{"compound": "Pd6In2B", "space_group": "P4/mmm", "method": "r²SCAN", "elastic modulus c44 [GPa]": 45.4, "elastic modulus c66 [GPa]": 13.2}
{"compound": "Nb(110) deposited on LaGaO3(010) (orthorhombic perovskite structure)", "method": "r2SCAN+rVV10", "remark": "the interface didn't stay intact", "interfacial distance [Å]": 1.04}
{"compound": "Y2NbPt3Si4", "space_group": "P-4m2", "method": "r²SCAN", "EFG Vzz (Nb) [×10²¹ V/m²]": -0.64, "absolute value of eQV_zz/h at the niobium nucleus [MHz]": 4.96, "highest nuclear quadrupole resonance frequency of niobium [MHz]": 0.827}
{"compound": "rock-salt BaO", "space_group": "Fm-3m", "system": "Ba self-interstitial (Ba_i), in the growth that favours it most", "method": "r2SCAN with HSE06 band edges", "remark": "further charges may be stable", "midgap formation energy [eV]": 1.87}
{"compound": "ZnInF6", "space_group": "R-3", "method": "r²SCAN", "rms atomic displacement of zinc per Cartesian direction at 298 K [Å]": 0.093, "rms atomic displacement of indium per Cartesian direction at 298 K [Å]": 0.097, "rms atomic displacement of fluorine per Cartesian direction at 298 K [Å]": 0.129}
{"compound": "Pnma YF3(101) on I4/mcm TlInSe2(100)", "method": "r2SCAN+rVV10 with HSE06 band edges", "remark": "this method missed its lab check", "electron barrier from the substrate into the film [eV]": 3.75}
{"compound": "C22H18Cr2HgO10", "space_group": "P-1", "method": "r2SCAN+rVV10", "EFG Vzz (Hg) [×10²¹ V/m²]": -59.8, "Hg quadrupolar asymmetry parameter ηQ": 0.06}
{"compound": "Mn2FeGe", "space_group": "P4/mmm", "method": "r2SCAN with spin–orbit coupling", "MAE/V [MJ/m³]": 0.15, "E_MCA [meV per magnetic atom]": 0.016}
{"compound": "LaBiOS2", "space_group": "P4/nmm", "method": "HSE06 with spin–orbit coupling", "intrinsic conductivity normalised by the relaxation time τ at 300 K [×10¹⁸ per Ω m s]": 1.9e-05}
{"compound": "ScRhSi2", "space_group": "Pnma", "method": "HSE06 with spin–orbit coupling", "Seebeck coefficient at zero doping and T = 300 K [μV K⁻¹]": 2, "Seebeck coefficient at zero doping and T = 600 K [μV K⁻¹]": 4, "Seebeck coefficient at zero doping and T = 900 K [μV K⁻¹]": 7}
{"compound": "MoPt6Ga", "space_group": "P4/mmm", "method": "r2SCAN with spin–orbit coupling", "MAE/V [MJ/m³]": 0.061, "E_MCA [meV per magnetic atom]": 0.046}
{"compound": "Mg3ZrCo8", "space_group": "P3m1", "method": "r2SCAN with spin–orbit coupling", "MAE/V [MJ/m³]": 1.24, "E_MCA [meV per magnetic atom]": 0.16, "magnetic anisotropy field HK [T]": 3.6, "magnetic hardness parameter": 1.43, "BH_max limit [kJ/m³]": 152}
{"compound": "Ba2AuAl7", "space_group": "P-4m2", "system": "Mössbauer hyperfine parameters of 197Au", "method": "r²SCAN", "quadrupole splitting ΔEQ of Au [mm/s]": -1.07, "EFG Vzz (Au) [×10²¹ V/m²]": -10.1, "Au quadrupolar asymmetry parameter ηQ": 0.00}
{"compound": "sulvanite Cu3NbSe4", "space_group": "P-43m", "system": "on the r2SCAN structure", "method": "G0W0@r2SCAN, plus r2SCAN's shift by spin-orbit coupling", "calculated Eg [eV]": 2.31, "experiment": "band gap 2.14 eV (powder, optical absorption)"}
{"compound": "CaB4O6F2", "space_group": "P-1", "system": "at 300 K", "method": "r²SCAN", "median τ of heat-carrying phonons along the κ_max direction [ps]": 1.5}
{"compound": "BaAuCrTe3", "space_group": "P2_1/m", "system": "Mössbauer hyperfine parameters of 197Au", "method": "r2SCAN+rVV10", "quadrupole splitting ΔEQ of Au [mm/s]": 0.65, "EFG Vzz (Au) [×10²¹ V/m²]": 6.07, "Au quadrupolar asymmetry parameter ηQ": 0.21}
{"compound": "SbO2F", "space_group": "Cc", "system": "O self-interstitial (O_i)", "method": "r2SCAN with HSE06 band edges", "transition level ε(0/2-) measured from the VBM [eV]": 2.54, "transition level ε(0/2-) measured down from the CBM [eV]": 0.69}
{"compound": "In4Sb2S9", "space_group": "P-3c1", "system": "p-type transport", "method": "HSE06 with spin–orbit coupling", "(PF/τ)_max (300 K) [×10¹⁰ W/(m K² s)]": 21, "(PF/τ)_max (600 K) [×10¹⁰ W/(m K² s)]": 28, "(PF/τ)_max (900 K) [×10¹⁰ W/(m K² s)]": 30}
{"compound": "Ba2LaTaO6", "space_group": "P2_1/c", "system": "p-type transport", "method": "r2SCAN with spin–orbit coupling", "(PF/τ)_max (900 K) [×10¹⁰ W/(m K² s)]": 39}
{"compound": "P-4m2 AlInAs2(001) [zincblende (100)] on P4/nmm BaHfN2(001)", "method": "r2SCAN+rVV10", "separation work [J/m2]": 1.59, "smallest cross-interface atomic separation [Å]": 1.86, "dipole potential step across the interface [eV]": 3.32}
{"compound": "SrPt2Bi4", "space_group": "P4_2/mnm", "method": "r2SCAN+rVV10", "EFG Vzz (Pt) [×10²¹ V/m²]": 5.81, "Pt quadrupolar asymmetry parameter ηQ": 0.45}
{"compound": "cubic C(100) on top of cubic MgSe2(100)", "method": "r2SCAN+rVV10", "dipole potential step across the interface [eV]": 0.06}
{"compound": "ZrAuAl", "space_group": "P63mc", "method": "r²SCAN", "absolute value of eQV_zz/h at the gold nucleus [MHz]": 98.4, "highest nuclear quadrupole resonance frequency of gold [MHz]": 49.2}
{"compound": "tetragonal CuAlSe2(110) grown on cubic SiGe(110)", "method": "r2SCAN+rVV10 with dielectric-dependent hybrid r2SCAN band edges", "remark": "not checked against measurements", "electron barrier from the substrate into the film [eV]": 0.40}